## vanadium platinum telluride (VPt3Te8) [P-3m1, No. 164]
HSE06+D3(BJ) results
largest spin moment on one atom: 2.088 μB

## Nb3Fe3SO11 [P1, No. 1], far pair
SCAN+rVV10 results
remark: not the ground state
largest spin moment on one atom: 4.120 μB

## FrCoF3 [P63/mmc]
TASK results
largest spin moment on one atom: 2.747 μB

## lanthanum chromium aluminum sulfide (La3CrAlS7) [P63, No. 173]
r2SCAN+rVV10 results
largest spin moment on one atom: 3.540 μB

## gadolinium cobalt aluminum sulfide (Gd3CoAlS7) [P63, No. 173]
DFT (r2SCAN) results
largest spin moment on one atom: 6.774 μB

## VNbO4 [I41/a], (001) surface, 10.1 Å film
WC results
largest spin moment on one atom: 1.792 μB

## BaSrRu2O6 [I-42m], (100) surface, 8.3 Å film
hybrid DFT (HSE06) results
largest spin moment on one atom: 1.173 μB

## Ga3In2P4Sb [P1, No. 1], neutral indium vacancy (site 1 of 2), 30-atom cell
DFT (LDA) results
largest spin moment on one atom: 0.645 μB

## lanthanum chromium nitride (La3Cr2N6) [I4/mmm, No. 139], (101) surface plane, 3.7 Å film
DFT (r2SCAN) results
remark: doubtful
largest spin moment on one atom: 1.418 μB

## antifluorite dilithium oxide, manganese replacing lithium, 1 in 32
MS1 results
largest spin moment on one atom: 3.351 μB

## In2BP3 [I-4m2, No. 119], iron replacing indium, 1 in 10
mBEEF results
largest spin moment on one atom: 1.297 μB

## MgV4S8 [F-43m], (001) surface, 14.6 Å film
HLE16 results
largest spin moment on one atom: 2.292 μB

## magnesium nickel fluoride (MgNi3F8) [R-3m, No. 166], 2D form, 2 layers
rev-vdW-DF2 results
largest spin moment on one atom: 1.664 μB

## inverse spinel nickel gallium oxide [Imma, No. 74]
DFT (r2SCAN) results
remark: not the ground state
largest spin moment on one atom: 1.668 μB

## tantalum chromium boride (TaCrB4) [P6/mmm, No. 191], (11-20) surface plane, 7.6 Å film
hybrid DFT (HSE06) results
remark: doubtful: the result may owe much to the strain of another method's geometry
largest spin moment on one atom: 2.322 μB

## intermetallic Cr3Al4 [I4/mmm, No. 139], neutral aluminum vacancy (next to 8 Al and 6 Cr), 35-atom cell
rVV10 results
largest spin moment on one atom: 1.930 μB

## gadolinium tantalum niobium oxide (Gd2TaNbO8) [P2, No. 3]
DFT (r2SCAN) results
largest spin moment on one atom: 6.752 μB

## nickel(II) metavanadate [Amm2, No. 38]
MS-PBEl results
largest spin moment on one atom: 1.634 μB

## lanthanum zinc vanadium oxide (La2ZnVO6) [R-3, No. 148], (11-20) surface plane, 11.1 Å film
HSE12 results
remark: doubtful: the result may have an error that comes from the set-up or the analysis
largest spin moment on one atom: 0.828 μB

## CrCs4SeS3 [Cm, No. 8]
DFT (PBEsol) results
largest spin moment on one atom: 1.880 μB
energy of mixing from Cs4CrSe4 and Cs4CrS4 in the I-42m structure: 0.244 meV/atom

## calcium chromium nitride (Ca3CrN3) [Cmcm, No. 63]
hybrid DFT (HSE06) results
remark: doubtful: differences from other cells or methods may come from unequal k-meshes, smearings or other settings
largest spin moment on one atom: 0.863 μB

## Ca2NiN2 [I4/mmm]
PBEsol+SOC results
largest spin moment on one atom: 0.923 μB
largest orbital moment on one atom, in size: 0.014 μB

## HNiOCl [P63mc], (11-20) surface, 5.0 Å film
DFT (PBEsol) results
largest spin moment on one atom: 1.554 μB

## α-Cu3V2O8 [P-1]
SCAN+rVV10 results
largest spin moment on one atom: 0.691 μB

## honeycomb layered Na3SbCo2O6, (010) surface plane, 9.1 Å film
DFT (PBEsol) results
largest spin moment on one atom: 2.538 μB

## uranous-uranic oxide [Cmmm, No. 65], (100) surface plane, 10.4 Å film
hybrid DFT (HSE06) results
largest spin moment on one atom: 0.840 μB

## potassium uranium bromide (K2UBr6) [Fm-3m, No. 225]
DFT (r2SCAN) results
largest spin moment on one atom: 2.133 μB

## Ba3CrO5 [I4/mcm]
DFT (r2SCAN) results
largest spin moment on one atom: 1.569 μB

## lead ruthenium bismuth oxide (Pb2RuBiO6), (001)-oriented film, about 8 Å thick (on the ordered crystal's own axes), with Sr for the outermost Pb
hybrid DFT (HSE06) results
largest spin moment on one atom: 1.659 μB

## europium tin fluoride (EuSnF7) [P21, No. 4], (001) surface plane, 8.1 Å film
hybrid DFT (HSE06) results
largest spin moment on one atom: 5.856 μB

## palladium bismuth manganese oxide (Pd3Bi2MnO8) [P-1, No. 2]
HSE12s results
largest spin moment on one atom: 2.973 μB

## HFeO2 [P1, No. 1]
EV93 results
largest spin moment on one atom: 3.845 μB
expt.: HFeO2 (Pnma): ordered moment 3.64 μB (for Fe, at 65 K, by neutron diffraction, on a powder)